Calculations on tetragonal TiTaCN [#123] with LAK yield a density of states within about 0.2 eV of the Fermi level of 0.365 states/eV per atom and a mean Fermi velocity of 7.748 10⁵ m/s. Calculations on rhombohedral Pd₃Fe [#166] with optB86b-vdW yield a density of states within about 0.2 eV of the Fermi level of 0.979 states/eV per atom, a mean Fermi velocity of 3.640 10⁵ m/s, a spin polarisation near the Fermi level of -24.28 % and a largest spin moment on one atom of 2.955 μB. As measured, Pd3Fe (Cu3Au type, Pm-3m) has an ordered moment of 2.86 μB (for Fe). With PBE, we obtain for TeN2 [P63/mmc] (on the lattice of WN2) a density of states within about 0.2 eV of the Fermi level of 0.314 states/eV per atom. Calculations on orthorhombic NbMoAs₂ [#25] (+3% (010) biaxial strain, out-of-plane dimension fixed) with PBE yield a density of states within about 0.2 eV of the Fermi level of 0.468 states/eV per atom and a mean Fermi velocity of 3.457 10⁵ m/s. Calculations on CaPd5 [P6/mmm] (+0.75% shear strain between [11-20] and [0001]) with PBE yield a density of states within about 0.2 eV of the Fermi level of 0.848 states/eV per atom. With PBE, we obtain for alpha-Zr [P63/mmc] (+2% biaxial strain in the (10-10) plane) a density of states within about 0.2 eV of the Fermi level of 1.102 states/eV per atom, a mean Fermi velocity of 3.155 10⁵ m/s, an energy relative to the unstrained cell of 9.549 meV/atom and a mean in-plane stress, positive in tension of 3.163 GPa. With PBE, we obtain for tetragonal NiCuAl₃ [#107] a density of states within about 0.2 eV of the Fermi level of 0.405 states/eV per atom. With LDA, we obtain for trigonal Ga₄N₃As [#156] (ε_[11̄00] = +3%, uniaxial) a density of states within about 0.2 eV of the Fermi level of 0.105 states/eV per atom, an energy relative to the unstrained cell of 5.320 meV/atom and a uniaxial stress, positive in tension of 4.752 GPa. With r2SCAN, we obtain for NaCl-type gallium(III) arsenide a density of states within about 0.2 eV of the Fermi level of 0.530 states/eV per atom, a mean Fermi velocity of 9.249 10⁵ m/s and an energy relative to the zinc blende structure of 418.3 meV/atom. Calculations on tetragonal ordered Sn₁.₅Ge₀.₅C [#119] (ε_[110] = +1%, uniaxial) with PBE+D3(BJ) (remark: doubtful) yield a density of states within about 0.2 eV of the Fermi level of 0.094 states/eV per atom. With PBE, we obtain for TiNbC [P3m1] (-1.5% biaxial strain in the (0001) plane) a density of states within about 0.2 eV of the Fermi level of 0.967 states/eV per atom, a mean Fermi velocity of 2.568 10⁵ m/s, an energy relative to the unstrained cell of 8.433 meV/atom and a mean in-plane stress, positive in tension of -6.839 GPa. With PBE+D3(BJ), we obtain for Mo2ReS6 [Cm] (-4.5% biaxial strain in the (001) plane) a density of states within about 0.2 eV of the Fermi level of 0.311 states/eV per atom, an energy relative to the unstrained cell of 47.60 meV/atom and a mean in-plane stress, positive in tension of -12.04 GPa. Calculations on rhombohedral BaPbH₆ [#166] (at 8 GPa) with WC (remark: doubtful) yield a density of states within about 0.2 eV of the Fermi level of 0.022 states/eV per atom. With r2SCAN, we obtain for orthorhombic InGa₂N₂Sb [#44] a density of states within about 0.2 eV of the Fermi level of 0.161 states/eV per atom. Calculations on ZnGeN2 [P-6m2] with PBEsol+D3+SOC (remark: doubtful) yield a density of states within about 0.2 eV of the Fermi level of 0.334 states/eV per atom. Calculations on TaNbB2 [Amm2] (+3% uniaxial strain along [100]) with PBEsol yield a density of states within about 0.2 eV of the Fermi level of 0.213 states/eV per atom, an energy relative to the unstrained cell of 14.19 meV/atom and a uniaxial stress, positive in tension of 13.74 GPa. With PBEsol, we obtain for LiAg2Sb [Fm-3m] a density of states within about 0.2 eV of the Fermi level of 0.120 states/eV per atom. Calculations on monoclinic PdNiSi₂ [#11] ((001) biaxial strain, ε = +3%) with PBE yield a density of states within about 0.2 eV of the Fermi level of 0.301 states/eV per atom, an energy relative to the unstrained cell of 16.36 meV/atom and a mean in-plane stress, positive in tension of 5.880 GPa. Calculations on half-Heusler MnPtSn with PW91 yield a density of states within about 0.2 eV of the Fermi level of 0.615 states/eV per atom, a mean Fermi velocity of 5.119 10⁵ m/s, a spin polarisation near the Fermi level of -20.57 % and a largest spin moment on one atom of 3.621 μB. Measurements on it find an ordered moment of 3.52 μB (cubic half-Heusler, for Mn, 2 K, powder neutron diffraction). Calculations on tetragonal Hf₂TiVN₄ [#99] with revTPSS yield a density of states within about 0.2 eV of the Fermi level of 0.495 states/eV per atom. Calculations on tetragonal CrNbN₂ [#123] (ε_[001] = -0.8%, uniaxial) with PBE yield a density of states within about 0.2 eV of the Fermi level of 0.438 states/eV per atom, a mean Fermi velocity of 6.207 10⁵ m/s, a spin polarisation near the Fermi level of -2.84 % and a largest spin moment on one atom of 2.260 μB. Calculations on CuCo2Ge2 [Pmma] with PBE yield a density of states within about 0.2 eV of the Fermi level of 0.579 states/eV per atom, a spin polarisation near the Fermi level of -10.75 % and a largest spin moment on one atom of 0.387 μB. With PBEsol, we obtain for TiMo2CrB4 [Amm2] (+2% biaxial strain in the (100) plane) a density of states within about 0.2 eV of the Fermi level of 0.564 states/eV per atom, a spin polarisation near the Fermi level of 5.85 % and a largest spin moment on one atom of 0.388 μB. With r²SCAN+rVV10, we obtain for tetragonal Ti₄Ir₅Ni [#123] (remark: doubtful) a density of states within about 0.2 eV of the Fermi level of 0.802 states/eV per atom and a largest spin moment on one atom of 0.456 μB. With LDA, we obtain for monoclinic CoNi₃Ge₂Si₂ [#6] ((001) biaxial strain, ε = -2.25%) a density of states within about 0.2 eV of the Fermi level of 0.322 states/eV per atom. With r2SCAN, we obtain for orthorhombic Hf₃ZrCAs₃ [#38] a density of states within about 0.2 eV of the Fermi level of 0.348 states/eV per atom. Calculations on ZrTiSi2 [Pmmm] (at 8 GPa) with PBEsol yield a density of states within about 0.2 eV of the Fermi level of 0.489 states/eV per atom and a mean Fermi velocity of 5.100 10⁵ m/s. Calculations on monoclinic PdNiCuAg [#8] with PBE yield a density of states within about 0.2 eV of the Fermi level of 0.929 states/eV per atom, a mean Fermi velocity of 2.776 10⁵ m/s, a spin polarisation near the Fermi level of -52.83 % and a largest spin moment on one atom of 0.398 μB. Calculations on Cu [Fm-3m] with PBE yield a density of states within about 0.2 eV of the Fermi level of 0.304 states/eV per atom, a mean Fermi velocity of 10.91 10⁵ m/s, a shear modulus (Hill average) of 50.25 GPa, a Young's modulus (Hill average) of 134.5 GPa, an elastic constant C11 of 173.0 GPa and an elastic constant C12 of 120.8 GPa. In experiments on it, the shear modulus is 48 GPa (bulk), the Young's modulus is 123 GPa (approximate value), the C11 is 168.4 GPa (fcc) and the C12 is 121 GPa (fcc, single crystal). With PBE, we obtain for tetragonal TiAlP₂ [#115] a density of states within about 0.2 eV of the Fermi level of 0.769 states/eV per atom, a mean Fermi velocity of 2.201 10⁵ m/s, a spin polarisation near the Fermi level of 66.88 %, a largest spin moment on one atom of 0.644 μB, a Drude plasma energy (mean over directions) of 2.433 eV and a Drude plasma energy (in the basal plane) of 2.536 eV. Calculations on hexagonal CaZnGeAs₂ [#187] with rev-vdW-DF2 yield a density of states within about 0.2 eV of the Fermi level of 0.107 states/eV per atom. Calculations on monoclinic TiW₃ [#10] (uniaxially strained by +1.5% along [001], zero transverse strain) with PBEsol yield a density of states within about 0.2 eV of the Fermi level of 0.877 states/eV per atom.